Simulation summary

compound & symmetry & measured & functional & cell volume per atom [Å³ per atom] \\
\hline
Mn2OBr2 & Fddd, orthorhombic & - & r2SCAN & 19.7 \\
Ga4PbBi5 & R3m, rhombohedral & - & r2SCAN & 33.5 \\
NbFeB & I41/amd, tetragonal & NbFeB (P-62m): volume = 11.22 Å³/atom (diffraction) & r2SCAN & 11.6 \\
CdZn(OH)4 & Pc, monoclinic & - & r2SCAN+D4 & 8.9 \\
RbGa2NbO6 & P6322, hexagonal & - & r2SCAN+rVV10 & 15.6 \\
Cs2SnAs2S6 & P-3m1, trigonal & - & r2SCAN+rVV10 & 28.2 \\
Ba11Gd4O17 & R-3m, rhombohedral & - & r2SCAN & 18.9 \\
Rb2PtS2 & Immm, orthorhombic & volume = 26.33 Å³/atom (diffraction) & PBE & 27.2 \\
CsGdZnSe3 & Cmcm, orthorhombic & volume = 30.14 Å³/atom (153 K, diffraction) & PBE & 31.8 \\
Na2VF4 & Cmmm, orthorhombic & - & r2SCAN+U & 14.0 \\
Re3SbTe3 & P-1, triclinic & - & r2SCAN+rVV10 & 24.5 \\
cubic perovskite RbHgF3 & - & volume = 17.86 Å³/atom (diffraction) & PBE & 19.7 \\